Computed values

| compound | symmetry | method | volume [Å³/atom] | expt. |
|---|---|---|---|---|
| TaNi$_2$Te$_2$ | Pnma | r²SCAN+rVV10 | 19.8 | volume = 19.68 Å³/atom (diffraction) |
| Ba$_3$Y$_2$ReO$_9$ | P$\bar{3}$m1 | r²SCAN | 15.4 | - |
| Y2Ni4Zn5 | Fmmm | r²SCAN | 15.7 | - |
| ordered Zr$_{0.75}$Ti$_{0.25}$ | Pmmn | r²SCAN | 21.9 | - |
| C$_6$H$_{12}$N$_2$S$_4$ | C2/m | r²SCAN+rVV10 | 10.8 | volume = 11.78 Å³/atom (298 K, diffraction) |
| La$_2$AuAl$_3$ | Fmmm | r²SCAN | 24.9 | - |
| ScAm2NbO7 | Imma | r²SCAN | 13.2 | - |
| Fe$_2$VTe$_3$ | P2$_1$/m | r²SCAN+rVV10 | 24.4 | - |
| Li8CoO5F | P1 | r²SCAN+U | 9.4 | - |
| MnRh2Se4 | Fd-3m | r²SCAN | 20.8 | - |
| Y$_2$Ni$_2$Pt$_5$Ga | P4/mbm | r²SCAN | 16.3 | - |
| BiCd(BF$_4$)F$_6$ | P2$_1$/c | r²SCAN | 13.6 | - |
| Sc$_4$Cu$_2$AuZn | R$\bar{3}$m | r²SCAN | 18.0 | - |
| La$_6$ScMg | P4/mmm | r²SCAN | 34.6 | - |
| C$_{10}$H$_{23}$NOZn | P$\bar{1}$ | r²SCAN+rVV10 | 7.9 | volume = 8.55 Å³/atom (100 K, diffraction) |
| KSr₂USe₅ | Immm | r²SCAN+rVV10 | 33.1 | - |
| CaAg2F8 | I422 | r²SCAN | 14.5 | - |
| Ca3Cr2O7 | I4/mmm | r²SCAN+U | 11.3 | - |
| Zr$_8$C$_4$O$_3$ | C2/m | r²SCAN | 13.4 | - |
| Fe$_4$Rh$_5$Pd$_2$ | C2/m | r²SCAN | 13.8 | - |
| HoAuSn | P63mc | r²SCAN | 23.2 | HoAuSn (F-43m): volume = 24.22 Å³/atom (diffraction) |
| Au4GaSn | C2/m | r²SCAN | 20.0 | - |
| Cs6Au3I2Br | C2/m | r²SCAN+rVV10 | 49.4 | - |
| Ho$_2$LuN$_3$ | P$\bar{3}$m1 | r²SCAN | 13.9 | - |
| Pb2PaVO6 | P21/c | r²SCAN | 14.3 | - |
| Y4Ni3Bi8 | P-4m2 | r²SCAN+rVV10 | 25.1 | - |
| CuNi$_2$IrO$_6$ | P1 | r²SCAN+U | 10.2 | - |
| BaMg$_{10}$Au$_2$ | Fmmm | r²SCAN | 23.3 | - |
| CdH$_2$P$_2$O$_7$ | C2/c | r²SCAN | 11.4 | - |
| AmSI | R$\bar{3}$m | r²SCAN+rVV10 | 32.4 | - |
| GdMgAg2 | Fm-3m | r²SCAN | 21.5 | - |
| Cs2Tl2SnBr6 | C2/m | r²SCAN+rVV10 | 39.8 | - |